formula; space group; system; functional; remark; result; expt.
rhombohedral Zr3N4; R-3m; -; r2SCAN meta-GGA; -; atomic volume 12.3 A^3/atom; Zr3N4 (I-43d): volume = 10.94 Å³/atom (diffraction)
Sr2NiPd6; R-3m; double counting: fixed, bands: r2scan, kelvin: 600; r2SCAN+DMFT at 600 K with a fixed double counting, paramagnetic; -; "E_g (DMFT, paramagnetic) 0.0 eV; largest screened local moment along one axis from paramagnetic DMFT 0.77 Bohr magnetons; maximum root-mean-square z component of the instantaneous local moment in DMFT 1.03 Bohr magnetons"; -
orthorhombic CuMn2Ti3O; Imm2; -; r2SCAN meta-GGA; -; atomic volume 12.9 A^3/atom; -
trigonal Cr6Ca4Sr6LiO26; P-3; double counting: following, bands: r2scan, kelvin: 600; r2SCAN+DMFT at 600 K, paramagnetic; -; "E_g (DMFT, paramagnetic) 0.0 eV; largest screened local moment along one axis from paramagnetic DMFT 0.79 Bohr magnetons; maximum root-mean-square z component of the instantaneous local moment in DMFT 1.72 Bohr magnetons"; -
monoclinic Al4Be15O21; Cm; -; HSE06 hybrid DFT; -; "ρ_calc 3.27 g/cm³; energy relative to the most stable decomposition products 47 meV atom⁻¹"; -
rhombohedral ordered Ga0.8Al0.2As; R3m; -; HSE06, with r2SCAN's spin-orbit correction; -; calculated bandgap of the PV cell absorber 1.41 eV; Ga0.8Al0.2As (alloy, F-43m): band gap = 1.76 eV (film, low temperature, -400 mV bias, photocurrent onset)
hexagonal MoBaO3; P6_3/mmc; -; r2SCAN meta-GGA; -; atomic volume 13.6 A^3/atom; -
orthorhombic VTa3; Pmm2; -; r2SCAN meta-GGA; the magnetic order is undecided; net magnetic moment μ 0.01 Bohr magnetons per atom; -
tetragonal Al3MnTi4; P4/mmm; double counting: fixed, bands: r2scan, kelvin: 600; r2SCAN+DMFT at 600 K with a fixed double counting, paramagnetic; -; "E_g (DMFT, paramagnetic) 0.0 eV; DFT+DMFT mass enhancement factor 1.25; γ per formula unit (DMFT) 27.7 mJ/(mol K²); largest screened local moment along one axis from paramagnetic DMFT 0.27 Bohr magnetons; maximum root-mean-square z component of the instantaneous local moment in DMFT 1.75 Bohr magnetons"; -
orthorhombic GaIr3Mn4; Pmmm; -; r2SCAN meta-GGA; with spin-orbit coupling; energy relative to the most stable decomposition products 61 meV atom⁻¹; -
monoclinic Al2Mg2O5; C2/m; -; r2SCAN meta-GGA; -; "energy relative to the most stable decomposition products 36 meV atom⁻¹; atomisation energy per atom 5.91 eV/atom"; -
triclinic Zn3TeSe2O4; P1; -; r2SCAN+rVV10; -; "ρ_calc 5.36 g/cm³; energy relative to the most stable decomposition products 65 meV atom⁻¹; atomisation energy per atom 3.56 eV/atom"; -
K2CaCdSb2; Pmc21; -; r2SCAN+rVV10; -; "ρ_calc 4.19 g/cm³; energy relative to the most stable decomposition products 36 meV atom⁻¹; atomisation energy per atom 2.58 eV/atom"; -
monoclinic AuGe2BO6; C2; -; r2SCAN meta-GGA; -; calculated minimum direct energy gap 1.23 eV; -
Zn2TeS; P-4m2; -; r2SCAN+rVV10; -; atomic volume 23.4 A^3/atom; -
monoclinic W2SnSe6; Pc; -; r2SCAN+rVV10; -; formation energy -0.44 eV/atom; -
orthorhombic ScFeSe3; Cmc2_1; -; r2SCAN+rVV10; -; "maximum atomic magnetic moment μ_max 3.47 Bohr magnetons; μ_0M_s 0.00 T; E(lowest non-FM order) − E(FM) -299 meV per magnetic atom"; -
trigonal Se; P-3m1; -; r2SCAN+rVV10; -; atomic volume 23.9 A^3/atom; Se (P21/c): volume = 29.25 Å³/atom (150 K, diffraction)
tetragonal Mn2PrGeSi(001) slab; I4mm; -; r2SCAN meta-GGA; -; surface energy γ 1.64 J/m^2; -
orthorhombic In2ScN3; Pnma; -; r2SCAN meta-GGA; -; atomic volume 13.9 A^3/atom; -
monoclinic RhAl2Se5; C2/m; -; r2SCAN+rVV10; -; "ρ_calc 5.26 g/cm³; energy relative to the most stable decomposition products 31 meV atom⁻¹; atomisation energy per atom 4.14 eV/atom"; -
Mg2Mn3O8; R-3m; (01-15) surface; r2SCAN meta-GGA; may be polar; surface energy γ 1.30 J/m^2; -
trigonal Bi3W; P-3m1; -; r2SCAN+rVV10; -; atomic volume 30.3 A^3/atom; -
orthorhombic PdBaO2; Cmcm; -; r2SCAN meta-GGA; -; "ρ_calc 6.60 g/cm³; energy relative to the most stable decomposition products 71 meV atom⁻¹; atomisation energy per atom 4.70 eV/atom"; -